## Hf4ZrN5 in R-3m
r²SCAN results
phonon-limited resistivity at 300 K along the best direction in r2SCAN: 17.78 μΩ cm
ratio of the highest to the lowest resistivity by direction in r2SCAN: 1.06
phonon-limited resistivity at 77 K by Ziman's formula in r2SCAN: 2.39 μΩ cm
rise of the phonon-limited resistivity with temperature at 300 K in r2SCAN: 0.406 % per K
Drude lifetime of the electrons at 300 K in r2SCAN: 4.0 fs
plasma energy in r2SCAN: 8.17 eV

## RbZnSn3 in Cmcm, No. 63
r²SCAN results
phonon-limited resistivity at 300 K along the best direction in r2SCAN: 13.48 μΩ cm
ratio of the highest to the lowest resistivity by direction in r2SCAN: 12.75
phonon-limited resistivity at 77 K by Ziman's formula in r2SCAN: 4.41 μΩ cm
rise of the phonon-limited resistivity with temperature at 300 K in r2SCAN: 0.343 % per K
Drude lifetime of the electrons at 300 K in r2SCAN: 9.0 fs
plasma energy in r2SCAN: 5.14 eV

## Sr2CaGe2N2 in P21/m
r²SCAN results
phonon-limited resistivity at 300 K along the best direction in r2SCAN: 11.01 μΩ cm
ratio of the highest to the lowest resistivity by direction in r2SCAN: 68.98
phonon-limited resistivity at 77 K by Ziman's formula in r2SCAN: 4.14 μΩ cm
rise of the phonon-limited resistivity with temperature at 300 K in r2SCAN: 0.401 % per K
Drude lifetime of the electrons at 300 K in r2SCAN: 27.4 fs
plasma energy in r2SCAN: 2.37 eV

## Zr8Sn4CN3 in P-3m1, No. 164
r²SCAN results
phonon-limited resistivity at 300 K along the best direction in r2SCAN: 15.42 μΩ cm

## Hf5Al2C3 in R-3m, No. 166
r²SCAN results
phonon-limited resistivity at 300 K along the best direction in r2SCAN: 14.04 μΩ cm

## Mg3Ag3Ga8 in Immm, No. 71
r²SCAN results
phonon-limited resistivity at 300 K along the best direction in r2SCAN: 13.89 μΩ cm

## L21 YAu2In
r²SCAN results
phonon-limited resistivity at 300 K along the best direction in r2SCAN: 20.98 μΩ cm
ratio of the highest to the lowest resistivity by direction in r2SCAN: 1.00
phonon-limited resistivity at 77 K by Ziman's formula in r2SCAN: 4.82 μΩ cm
rise of the phonon-limited resistivity with temperature at 300 K in r2SCAN: 0.339 % per K
Drude lifetime of the electrons at 300 K in r2SCAN: 5.7 fs
plasma energy in r2SCAN: 6.40 eV

## Ca2Tl2N in P-3m1
r²SCAN results
phonon-limited resistivity at 300 K along the best direction in r2SCAN: 51.68 μΩ cm

## ScNi8P2 in C2/m, No. 12
r²SCAN results
phonon-limited resistivity at 300 K along the best direction in r2SCAN: 16.28 μΩ cm

## Y3Cu6Sn5 in Immm, No. 71
r²SCAN results
phonon-limited resistivity at 300 K along the best direction in r2SCAN: 22.18 μΩ cm

## PrNiP in P63/mmc
r²SCAN results
phonon-limited resistivity at 300 K along the best direction in r2SCAN: 39.85 μΩ cm

## TiV3Zn2C2 in P3m1, No. 156
r²SCAN results
phonon-limited resistivity at 300 K along the best direction in r2SCAN: 69.95 μΩ cm

## SrAg2In3 in C2/m, No. 12
r²SCAN results
phonon-limited resistivity at 300 K along the best direction in r2SCAN: 17.51 μΩ cm

## V4CrOs in Cmmm
r²SCAN results
phonon-limited resistivity at 300 K along the best direction in r2SCAN: 5.75 μΩ cm

## ScZr5N6 in C2/m, No. 12
r²SCAN results
phonon-limited resistivity at 300 K along the best direction in r2SCAN: 15.98 μΩ cm

## Sc5HfN5 in C2/m, No. 12
r²SCAN results
phonon-limited resistivity at 300 K along the best direction in r2SCAN: 18.36 μΩ cm

## Sc2Ni3P4 in P-4m2, No. 115
r²SCAN results
phonon-limited resistivity at 300 K along the best direction in r2SCAN: 28.23 μΩ cm

## CaRuB in P4/nmm, No. 129
r²SCAN results
phonon-limited resistivity at 300 K along the best direction in r2SCAN: 15.07 μΩ cm
ratio of the highest to the lowest resistivity by direction in r2SCAN: 3.77
phonon-limited resistivity at 77 K by Ziman's formula in r2SCAN: 2.48 μΩ cm
rise of the phonon-limited resistivity with temperature at 300 K in r2SCAN: 0.401 % per K
Drude lifetime of the electrons at 300 K in r2SCAN: 16.9 fs
plasma energy in r2SCAN: 3.81 eV

## Zr8C4O3 in C2/m, No. 12
r²SCAN results
phonon-limited resistivity at 300 K along the best direction in r2SCAN: 39.29 μΩ cm

## CaMgAl4 in F-43m
r²SCAN results
phonon-limited resistivity at 300 K along the best direction in r2SCAN: 11.70 μΩ cm
ratio of the highest to the lowest resistivity by direction in r2SCAN: 1.00
phonon-limited resistivity at 77 K by Ziman's formula in r2SCAN: 1.49 μΩ cm
rise of the phonon-limited resistivity with temperature at 300 K in r2SCAN: 0.378 % per K
Drude lifetime of the electrons at 300 K in r2SCAN: 8.9 fs
plasma energy in r2SCAN: 6.85 eV

## SrZn5 in P6/mmm, No. 191
r²SCAN results
phonon-limited resistivity at 300 K along the best direction in r2SCAN: 11.29 μΩ cm

## Pr2PdAs2 in P63/mmc, No. 194
r²SCAN results
phonon-limited resistivity at 300 K along the best direction in r2SCAN: 72.30 μΩ cm

## Zr3ON in C2/m, No. 12
r²SCAN results
phonon-limited resistivity at 300 K along the best direction in r2SCAN: 38.74 μΩ cm
ratio of the highest to the lowest resistivity by direction in r2SCAN: 2.74
phonon-limited resistivity at 77 K by Ziman's formula: 8.93 μΩ cm
rise of the phonon-limited resistivity with temperature at 300 K in r2SCAN: 0.386 % per K
Drude lifetime of the electrons at 300 K in r2SCAN: 6.6 fs
plasma energy in r2SCAN: 3.41 eV

## NaAuIn2 in Cmcm, No. 63
r²SCAN results
phonon-limited resistivity at 300 K along the best direction in r2SCAN: 15.01 μΩ cm

## Zr5Pb3Sn in P63/mcm
r²SCAN results
phonon-limited resistivity at 300 K along the best direction in r2SCAN: 30.01 μΩ cm

## Tm4HgS2 in Cmcm
r²SCAN results
phonon-limited resistivity at 300 K along the best direction in r2SCAN: 40.43 μΩ cm

## AcIr2Ge2 in P4/nmm, No. 129
r²SCAN results
phonon-limited resistivity at 300 K along the best direction in r2SCAN: 37.35 μΩ cm

## merenskyite (PdTe2)
r²SCAN results
phonon-limited resistivity at 300 K along the best direction in r2SCAN: 22.05 μΩ cm
ratio of the highest to the lowest resistivity by direction in r2SCAN: 1.20
phonon-limited resistivity at 77 K by Ziman's formula in r2SCAN: 4.82 μΩ cm
rise of the phonon-limited resistivity with temperature at 300 K in r2SCAN: 0.345 % per K
Drude lifetime of the electrons at 300 K in r2SCAN: 7.3 fs
plasma energy in r2SCAN: 5.35 eV
experimental value: plasma energy = 4.5 eV (roughly, in the basal plane, at a low temperature, from the optical conductivity's spectral weight, on a single crystal)

## Ir2ZrSi in Cmcm, No. 63
r²SCAN results
phonon-limited resistivity at 300 K along the best direction in r2SCAN: 30.05 μΩ cm

## NiAs-type CuSn
r²SCAN results
phonon-limited resistivity at 300 K along the best direction in r2SCAN: 5.43 μΩ cm

## testibiopalladite (PdSbTe)
r²SCAN results
phonon-limited resistivity at 300 K along the best direction in r2SCAN: 28.90 μΩ cm
ratio of the highest to the lowest resistivity by direction in r2SCAN: 1.00
phonon-limited resistivity at 77 K by Ziman's formula in r2SCAN: 5.61 μΩ cm
rise of the phonon-limited resistivity with temperature at 300 K in r2SCAN: 0.348 % per K
Drude lifetime of the electrons at 300 K in r2SCAN: 12.3 fs
plasma energy in r2SCAN: 3.71 eV

## NiZnSb in F-43m, No. 216
r²SCAN results
phonon-limited resistivity at 300 K along the best direction in r2SCAN: 7.71 μΩ cm
ratio of the highest to the lowest resistivity by direction in r2SCAN: 1.00
phonon-limited resistivity at 77 K by Ziman's formula in r2SCAN: 1.28 μΩ cm
rise of the phonon-limited resistivity with temperature at 300 K in r2SCAN: 0.358 % per K
Drude lifetime of the electrons at 300 K in r2SCAN: 13.8 fs
plasma energy in r2SCAN: 6.78 eV